Simulation summary

Pb3GeS4 (space group Amm2), on the lattice of Pb3SnS4 / r²SCAN0+SOC / computed band gap: 2.07 eV
TaRuNiCu (space group Pmmm), -2.4% biaxial strain in the (001) plane, other dimensions held / HISS / computed band gap: 0.00 eV
Ca2LaTaO6 (space group R-3) / CAM-B3LYP / computed band gap: 8.51 eV
TiSnPtS6 (space group R3), at 2 GPa / rev-vdW-DF2 / computed band gap: 0.18 eV
InGaAl2N4 (space group P-42m) / GLLB-SC / computed band gap: 3.29 eV
Zr2PtNiGe2 (space group R3m) / DFT-LDA / computed band gap: 0.87 eV
MgZnO2 (space group Cmmm), +1% biaxial strain in the (001) plane / revPBE0 / computed band gap: 4.54 eV [measured: Mg0.5Zn0.5O (alloy): band gap = 4.5 eV (film, metastable solid solution)]
tetragonal InTe (space group I4/mcm) / HSE06 hybrid DFT / computed band gap: 0.33 eV [measured: band gap = 0.4 eV (tetragonal TlSe-type, 77 K, scanning tunnelling spectroscopy)]